Calculated properties

- Zn6GaSb (P-6m2): DFT (PBE) electronic density of states near the Fermi level (within about 0.2 eV) 0.374 states/eV per atom
- InAl4GaN6 (P3m1), +3% biaxial strain in the (10-10) plane: DFT-LDA directionally averaged hole effective mass (harmonic mean) 0.704 m_e, strain energy per atom 23.07 meV atom⁻¹, mean biaxial stress (tension positive) 10.86 GPa
- Bi3Ta2N3O4 (I-4m2, No. 119): DFT (PBEsol) electronic density of states near the Fermi level (within about 0.4 eV) 0.193 states/eV per atom
- TaSn3Se8 (P2/m, No. 10), (010)-plane biaxial strain: -1%: r2SCAN+D3(BJ) electronic density of states near the Fermi level (within about 0.4 eV) 0.183 states/eV per atom, strain energy per atom 1.418 meV atom⁻¹, mean biaxial stress (tension positive) -0.839 GPa
- BaCd2P2 (P-3m1, No. 164), (0001) in-plane biaxial strain of +1.6%, no out-of-plane cell relaxation: GLLB-SC electron effective mass 0.16 m_e
- LiNbO3 (C2/m, No. 12), +1.6% strain along [100], no Poisson relaxation: DFT (PBE) (remark: doubtful) electron effective mass 2.43 m_e
- Bi2FeAlO6 (R3, No. 146), under uniaxial strain of -0.5% in the [0001] direction: MACE-MPA-0 (machine-learned potential) (remark: not the ground state) V/N 12 A^3/atom
- GaAlNAs (P3m1, No. 156), under uniaxial strain of +1.5% in the [1-100] direction: PET-OMat-S (machine-learned potential) strain energy per atom 1.204 meV atom⁻¹, longitudinal stress in uniaxial tension (+) or compression (−) 1.514 GPa
- ordered Mg0.4Cd0.6S0.2Te0.8 (Cm, No. 8), under uniaxial strain of -0.8% in the [010] direction: DFT (PBE) unit cell dimension a 15.07 angstrom, b 4.503 angstrom, c lattice constant 11.15 angstrom, mass density 4.687 g/cm3, mean NN distance 2.715 angstrom, minimum first-shell coordination distance d_min of Cd 2.602 angstrom
- Mo3RuPt2Si3 (P3m1, No. 156): WC (remark: doubtful: it includes the strain energy of another functional's geometry) E_f -0.1 eV/atom
- ZrPtS4 (P-3m1, No. 164): rev-vdW-DF2 (remark: doubtful) directionally averaged hole effective mass (harmonic mean) 0.887 m_e
- InGa2PAs2 (Imm2, No. 44), (001)-plane biaxial strain: -3%: DFT (PBEsol) calculated band-gap energy 0.4 eV
- MnCl2 (C2/m), -3% biaxial strain in the (001) plane: rev-vdW-DF2 unit cell dimension a 6.117 angstrom, b 3.539 angstrom, c lattice constant 6.279 angstrom, mass density 3.254 g/cm3, mean NN distance 2.499 angstrom, minimum first-shell coordination distance d_min of Cl 2.499 angstrom [measured: unstrained MnCl2 (C19, R-3m): density 2.977 g/cm³]
- Ni3Sn2Bi2 (Cm), -2% uniaxial strain along [100]: DFT (PBE) unit cell dimension a 12.44 angstrom, b 4.176 angstrom, c lattice constant 5.499 angstrom, mass density 9.981 g/cm3, mean NN distance 2.640 angstrom, minimum first-shell coordination distance d_min of Ni 2.545 angstrom
- Cr3SiO8 (Pmmm, No. 47): DFT (PBEsol) electronic density of states near the Fermi level (within about 0.4 eV) 0.322 states/eV per atom, spin polarization P close to the Fermi level 98.16 %, highest spin moment of any atom 2.100 μB
- Ta3AlC2 (P63/mmc): PET-OMat-S (machine-learned potential) V/N 13 A^3/atom [measured: volume 13.32 Å³/atom (293 K, diffraction)]
- AuAlTi2O6 (Pmm2, No. 25): MACE-MPA-0 (machine-learned potential) minimum optical phonon frequency ω_min at the Γ point (imaginary modes negative) -155.0 cm⁻¹
- FeNiTe2 (P-3m1): DFT (PBEsol) electronic density of states near the Fermi level (within about 0.2 eV) 0.957 states/eV per atom, mean magnitude of the group velocity on the Fermi surface 3.010 10⁵ m/s
- C15 CaPd2 (Fd-3m): r2SCAN meta-GGA V/N 19 A^3/atom
- diamond-cubic Ge (Fd-3m): optB86b-vdW electronic density of states near the Fermi level (within about 0.2 eV) 0.033 states/eV per atom, G_VRH 41.67 GPa, isotropic Young's modulus in the Voigt–Reuss–Hill (VRH) scheme 101.8 GPa, elastic stiffness c11 102.1 GPa, elastic stiffness c12 40.23 GPa, elastic stiffness c44 50.87 GPa [measured: shear modulus 55.3 GPa, Young's modulus 130.3 GPa (298 K, quasi-isotropic), C11 128.8 GPa (300 K), C12 48.3 GPa (single crystal, 298 K), C44 67.3 GPa (diamond structure, elastic wave velocity)]
- ordered Ti0.5Zr0.5O2 (R-3m, No. 166): r2SCAN meta-GGA V/N 10 A^3/atom
- BiAlO3 (R32, No. 155), constrained to the InAlO3 lattice: DFT (PBE) mean NN distance 1.937 angstrom, average Bi-site bond length (6 nearest neighbors) 2.319 angstrom
- SiGe2P4 (P2_1/m, No. 11): DFT (PBE) E_f 0.2 eV/atom
- ordered Cd0.875Hg0.125S (Cm, No. 8): SevenNet-0 (machine-learned potential) V/N 26 A^3/atom
- 14H-SiC (P3m1, No. 156), (10-10) in-plane biaxial strain of +3%, no out-of-plane cell relaxation: GFN1-xTB (tight binding) calculated band-gap energy 2.0 eV [measured: unstrained SiC (α (hexagonal), P63mc): band gap 2.9 eV]
- ordered GaTe0.5Se0.5 (R3m, No. 160), (0001)-plane biaxial strain: -3.6%: r2SCAN+D3(BJ) unit cell dimension a 3.780 angstrom, c lattice constant 25.25 angstrom, mass density 5.516 g/cm3, mean NN distance 2.473 angstrom, minimum first-shell coordination distance d_min of Se 2.467 angstrom, longest Se bond length in the first coordination shell 2.467 angstrom
- LuAlHfO5 (Amm2, No. 38), under 6 GPa pressure: r2SCAN meta-GGA V/N 13 A^3/atom
- Ge2InGaTe5 (P3m1, No. 156): rev-vdW-DF2 E_f -0.2 eV/atom
- AlAs, +2.4% strain along [001], no Poisson relaxation: SCAN directionally averaged hole effective mass (harmonic mean) 0.261 m_e, strain energy per atom 4.829 meV atom⁻¹, longitudinal stress in uniaxial tension (+) or compression (−) 2.761 GPa
- ordered InP0.25As0.75 (R3m, No. 160), (0001) in-plane biaxial strain of +4.5%, no out-of-plane cell relaxation: LAK strain energy per atom 42.93 meV atom⁻¹, mean biaxial stress (tension positive) 4.944 GPa
- TaVC2 (P4/mmm, No. 123): DFT (PBE) E_f -0.5 eV/atom
- ZrWCu6 (Pmm2, No. 25): PW91 (remark: doubtful: it includes the strain energy of another functional's geometry) E_f 0.1 eV/atom